SnGeO4 [Pmn2_1, no. 31] by vdW-DF-cx -> V/N 11 Å³/atom
CSi5 [P3m1, no. 156] by PET-OMAD-S (machine-learned potential) -> V/N 17 Å³/atom
Zn2SrSb2 [P-3m1, no. 164] by r²SCAN -> V/N 27 Å³/atom; vs observed: volume 27.06 Å³/atom (diffraction)
AuCu3-type In3Y by PW91 -> V/N 25 Å³/atom; vs observed: volume 24.33 Å³/atom (diffraction)
zirconia [I4/m, no. 87] by PET-OMat-S (machine-learned potential) -> V/N 15 Å³/atom; vs observed: ZrO2 (P21/c): volume 11.72 Å³/atom (diffraction)
hcp hafnium by PBE -> V/N 23 Å³/atom; vs observed: volume 22.38 Å³/atom (diffraction)
Sn2NiAg [P-3m1, no. 164] by SevenNet-0 (machine-learned potential) -> V/N 20 Å³/atom
NiFe [P-6m2] by r²SCAN -> V/N 11 Å³/atom; vs observed: NiFe (P4/mmm): volume 11.49 Å³/atom (diffraction)
Ti2HfBa3O9 [P4/mmm, no. 123] by PBEsol -> V/N 13 Å³/atom
RuSc3C4 [Immm, no. 71] by PBEsol -> V/N 11 Å³/atom; vs observed: volume 11.51 Å³/atom (293 K, diffraction)
Mg2PBr [P3m1, no. 156] by PBE -> V/N 23 Å³/atom
Al4Ni15Ge [P4/mmm, no. 123] by PBE -> V/N 11 Å³/atom
hafnium titanate [Pmn2_1, no. 31], 20 GPa by r²SCAN -> V/N 11 Å³/atom
Bi4GaIn3 [P-43m, no. 215] by PET-MAD-S 1.6 (machine-learned potential) -> V/N 37 Å³/atom
B2NAs [P-4m2, no. 115], (110)-plane biaxial strain: -0.5% by PBEsol -> V/N 9 Å³/atom
ZnCd2MgTe4 [I-4, no. 82], (001)-plane biaxial strain: +0.5% by PBE -> V/N 34 Å³/atom